Computed values

Within hybrid DFT (HSE06), TiMoNi2B2 (Pmn21) is found to have a theoretical band gap of 0.0 eV. Within DFT-PBE, orthorhombic lead hafnium oxide (Imma) is found to have a theoretical band gap of 2.2 eV. Measurements on PbHfO3 (perovskite, Pbam) find a band gap of 3.4 eV (optical measurement). monoclinic InScSe4Tl2 (P2/m) was studied in hybrid DFT (HSE06), where its theoretical band gap equals 0.0 eV. Mg3CdS4 (I-42m) was studied in HSEsol, where its theoretical band gap equals 3.8 eV. Within hybrid DFT (HSE06), monoclinic NiO6Sr2Te (P21/c) is found to have a theoretical band gap of 3.7 eV. In experiments on NiO6Sr2Te (C2/m), the band gap is 3.71 eV (powder, 298 K, diffuse reflectance). Within hybrid DFT (HSE06), AgHgSI (Pmc21) is found to have a theoretical band gap of 2.4 eV. Within hybrid DFT (HSE06), rhombohedral Ba3Ho2O6 (R-3c) (remark: 4f levels left out) is found to have a theoretical band gap of 5.0 eV. Within hybrid DFT (HSE06), matlockite-type strontium fluoride iodide is found to have a theoretical band gap of 5.5 eV.